First-principles data

Ta5Hf3C8 [R-3m, no. 166] (at the lattice parameters of Ta5Nb3C8) was studied in DFT (r2SCAN), where its DOS within ~0.4 eV of EF equals 0.246 states/eV per atom. Within HSE06@PBE, ZnSe [P63mc] (on the lattice of ZnS) is found to have a calculated minimum direct band gap of 2.946 eV. In experiments on unstrained ZnSe (wurtzite, P63mc), the band gap is 2.8 eV (0 K, direct). Within PET-OMat-S (machine-learned potential), WMoN3F3 [Cm, no. 8] ((100)-plane biaxial strain: -2.4%) is found to have a V/N of 15.4 Å³/atom. Within GFN1-xTB (tight binding), Sn3SiGe4 [P3m1, no. 156] (uniaxial strain ∥ [0001]: +1%) is found to have an E(ε) − E(0) of 0.800 meV/atom and a tension-positive uniaxial stress of 0.788 GPa. Within MACE-MPA-0 (machine-learned potential), TaV4CN4 [P3m1, no. 156] is found to have a C44 of 68.26 GPa, a Poisson's ratio (Voigt–Reuss–Hill average) of 0.332, a longitudinal wave speed cL in a polycrystal of 7.285 km s⁻¹, a speed of sound (shear waves, polycrystal) of 3.654 km s⁻¹ and a Debye temperature (elastic) of 578.6 K. Within DFT (PBE), Zn2FeSi [Fm-3m, no. 225] (remark: not the ground state) is found to have a D_calc of 6.412 g/cc, an average nearest-neighbor distance ⟨dNN⟩ of 2.623 Å, a length of lattice vector a of 6.059 Å and a mean Zn-site bond distance (CN = 8) of 2.623 Å. Within DFT (LDA), MgCdAlGa3S8 [R3m, no. 160] is found to have a formation energy of -0.93 eV per atom. ZnZr2NiIn [Cmmm, no. 65] was studied in PET-OMat-S (machine-learned potential), where its V/N equals 18.4 Å³/atom. B4N3P [R-3m, no. 166] (+3% [1-100]/[11-20] shear strain) was studied in GFN1-xTB (tight binding) (remark: doubtful), where its hole effective mass mh* harmonically averaged over directions equals 1.526 mₑ. Within r²SCAN+rVV10, GeBi2Ga2Te7 [P3m1, no. 156] (remark: doubtful: two programs disagree under rev-vdW-DF2) is found to have a c-axis length of 23.92 Å. SiO2 [I4/mmm] (-3% uniaxial strain along [100], other dimensions held) was studied in HSE06@PBE, where its calculated electronic band gap equals 7.20 eV. In experiments on unstrained SiO2 (P3121), the band gap is 8.6 eV (XPS valence edge plus core-level electron energy loss onset). Within DFT (PBEsol), HfWCSi [R3m, no. 160] ((0001)-plane biaxial strain: -3%) is found to have a V/N of 13.7 Å³/atom.